Simulation summary

a Pourbaix diagram (r²SCAN, with tabulated energies of ions and oxides) predicts that lanthanum boride (LaB6) (Pm-3m) (pH: 7) has a driving force to decompose in water at pH 7 and 0 V of 2.85 eV per atom, a share of its atoms other than O and H that dissolve or leave as gas at pH 7 and 0 V of 100 % and a volume of the solids with oxygen that it turns into at pH 7 and 0 V, over its own of 0.0.
a Pourbaix diagram (r²SCAN, with tabulated energies of ions and oxides) gives NiBe4Al intermetallic (F-43m) (pH: 7) a driving force to decompose in water at pH 7 and 0 V of 2.83 eV per atom, a share of its atoms other than O and H that dissolve or leave as gas at pH 7 and 0 V of 0.0 % and a volume of the solids with oxygen that it turns into at pH 7 and 0 V, over its own of 1.4.
a Pourbaix diagram (r²SCAN, with tabulated energies of ions and oxides) gives rock-salt BaS (Fm-3m) (pH: 7) a driving force to decompose in water at pH 7 and 0 V of 0.54 eV per atom, a share of its atoms other than O and H that dissolve or leave as gas at pH 7 and 0 V of 100 % and a volume of the solids with oxygen that it turns into at pH 7 and 0 V, over its own of 0.0.